Calculated properties

Q: What does r2SCAN+D3(BJ) give for PtNb2S4Se2 (C2/m) (-2.4% biaxial strain in the (010) plane)?
A: The length of lattice vector a is 11.88 angstrom, the b-axis lattice constant is 3.330 angstrom, the c-axis lattice parameter is 9.698 angstrom, the D_calc is 6.370 g/cm3, the mean NN distance is 2.414 angstrom and the shortest S nearest-neighbour distance is 2.308 angstrom.

Q: What does TPSS give for ScAlSb2 (scandium aluminum antimonide) (P63mc) (remark: doubtful: it includes the strain energy of another functional's geometry)?
A: The formation energy is -0.34 eV atom⁻¹.

Q: What does MACE-MPA-0 (machine-learned potential) give for FePt3B4 (Pmm2)?
A: The lowest ω_opt(Γ) (< 0 if imaginary) is -166.4 cm^-1.

Task: estimate the PET-OMat-S (machine-learned potential) result for the Pd-Fe compound Pd3Fe7 (C2/m) (remark: without LO-TO splitting).
Answer: top zone-centre optical mode 262 cm^-1

Task: estimate the rVV10 result for Si4H8N2S2 (C2/c).
Answer: electron effective mass 1.09 m_e

Task: estimate the HSE06 hybrid DFT result for the Hf-Fe-In compound Hf3Fe4In (R-3m).
Answer: density of states N(E) averaged over approximately EF ± 0.2 eV 0.509 states/eV per atom

Q: What does rev-vdW-DF2 give for AgCN (R3m) (+1% biaxial strain in the (11-20) plane, other dimensions held)?
A: The calculated bandgap energy is 3.13 eV.

Task: estimate the r2SCAN meta-GGA result for SrCu2GeS4 (I-42m) (on the lattice of CaCu2GeS4).
Answer: calculated Eg^dir 1.815 eV

Task: estimate the GFN1-xTB (tight binding) result for InGa3Al3P7 (R3m).
Answer: volume per atom 22.4 Å³/atom

Q: What does rev-vdW-DF2 give for MnN2O2 (P-3m1)?
A: The formation energy is -1.03 eV atom⁻¹.

Task: estimate the DFT (PBEsol) result for La3CoAlS7 (lanthanum cobalt aluminum sulfide) (P63) (spins ferromagnetic) (remark: doubtful).
Answer: formation energy -1.70 eV atom⁻¹

Q: What does HSE06 hybrid DFT give for MnFeHfGa2 (I-4m2) (remark: doubtful)?
A: The formation energy is -0.21 eV atom⁻¹.

Task: estimate the r2SCAN+D3(BJ) result for HfZrPdS6 (hafnium zirconium palladium sulfide) (P1) (-1% biaxial strain in the (010) plane) (remark: doubtful).
Answer: mh* (harmonic average over directions) 1.278 m_e

Q: What does MACE-MPA-0 (machine-learned potential) give for Ge4Si5C3 (P3m1) (+1.6% biaxial strain in the (0001) plane)?
A: The elastic strain energy is 3.450 meV/atom and the half-trace of the in-plane stress tensor (compression negative) is 2.174 GPa.

Task: estimate the HSE06+D3(BJ) result for PtTiNb2S8 (platinum titanium niobium sulfide) (P3m1).
Answer: density of states N(E) averaged over approximately EF ± 0.4 eV 0.283 states/eV per atom

Q: What does DFT (PBEsol) give for WMoO6 (P4/mmm)?
A: The density of states N(E) averaged over approximately EF ± 0.2 eV is 0.188 states/eV per atom, the Hill shear modulus is 124.4 GPa, the isotropic Young's modulus in the Voigt–Reuss–Hill (VRH) scheme is 317.4 GPa, the second-order elastic constant C11 is 615.2 GPa, the second-order elastic constant C12 is 47.01 GPa and the second-order elastic constant C13 is 47.11 GPa.

Q: What does DFT (PBEsol) give for YFe4Cu3O12 (yttrium iron copper oxide) (Im-3) (spins tetrahedral)?
A: The density of states N(E) averaged over approximately EF ± 0.4 eV is 0.639 states/eV per atom, the largest local spin magnetic moment μ_spin is 1.398 μB and the energy relative to the FM-initialized state is 33.53 meV per Fe atom.

Q: What does PET-OMat-S (machine-learned potential) give for Hf2CN (Pmm2)?
A: The formation energy is -1.47 eV atom⁻¹.

Q: What does r2SCAN meta-GGA give for Rh3GaC (rhodium gallium carbide) (Pm-3m)?
A: The longitudinal acoustic velocity (polycrystalline average) is 5.881 km s⁻¹, the transverse sound velocity vt of the polycrystalline aggregate is 2.846 km s⁻¹ and the θD from the mean sound velocity is 405.7 K.

Task: estimate the AM05 result for the Ti-W-Mn compound TiWMn4 (P-3m1) (remark: doubtful: it includes the strain energy of another functional's geometry).
Answer: formation energy -0.23 eV atom⁻¹

Task: estimate the PBEsol+DMFT result for the Fe-Ir-Pt compound FeIrPt6 (I4/mmm).
Answer: maximum PM-phase persistent d-shell moment 2.823 μB and highest instantaneous on-site magnetic moment of the d electrons 2.996 μB

Q: What does HSE06 hybrid DFT give for the Zr-Pd-Mn-Al compound Zr2PdMn3Al2 (P3m1)?
A: The formation energy is -0.28 eV atom⁻¹.

Task: estimate the DFT (PBEsol) result for wurtzite-stannite Cu2ZnGeS4 (Pmn21) (+0.8% uniaxial strain along [010]).
Answer: mh* (harmonic average over directions) 0.340 m_e, elastic strain energy 0.314 meV/atom and uniaxial stress (+ tensile, − compressive) 0.770 GPa

Q: What does r2SCAN+SOC give for the Pd-Ag-Mg-Zn compound Pd4Ag2MgZn (P4/mmm)?
A: The density of states N(E) averaged over approximately EF ± 0.2 eV is 0.254 states/eV per atom.

Q: What does HSE06 hybrid DFT give for Pb3ZrTiRuO9 (Amm2) (+1.2% biaxial strain in the (100) plane)?
A: The magnetization M is 0.13 Bohr magnetons per atom.

Task: estimate the MACE-MPA-0 (machine-learned potential) result for Mn3Co4Ga (P4/mmm).
Answer: Hill shear modulus 100.5 GPa, isotropic Young's modulus in the Voigt–Reuss–Hill (VRH) scheme 254.2 GPa, second-order elastic constant C11 343.9 GPa, second-order elastic constant C12 50.04 GPa, second-order elastic constant C13 142.3 GPa and second-order elastic constant C33 259.5 GPa

Q: What does rigid-ion Morse (force field) give for ilmenite-type ZnTiO3 (-1% uniaxial strain along [0001])?
A: The volume per atom is 10.3 Å³/atom.

Q: What does r2SCAN+D3(BJ) give for 1T-SnSe2 (P-3m1)?
A: The formation energy is -0.44 eV atom⁻¹.
In experiments on it, the formation enthalpy is -120 kJ/mol (298 K, thermochemical tables).

Q: What does MACE-MPA-0 (machine-learned potential) give for PbTiGeO5 (C2/c)?
A: The volume per atom is 13.5 Å³/atom.

Q: What does PBEsol+DMFT give for the Y-Ru-Hg compound YRu2Hg3 (P6/mmm) (on the lattice of YRu2Zn3)?
A: The maximum PM-phase persistent d-shell moment is 0.249 μB, the highest instantaneous on-site magnetic moment of the d electrons is 1.433 μB and the mass enhancement m*/m is 1.233.

Q: What does r2SCAN meta-GGA give for Fe2Si8As3P5 (P1) (P1 order with 53% unlike pairs)?
A: The energy difference ΔE with respect to the P1 arrangement having 58% dissimilar-atom pairs is -5.585 meV/atom.

Task: estimate the DFT-LDA result for Mg4Sn2S3Se3 (Cm).
Answer: calculated bandgap energy 0.68 eV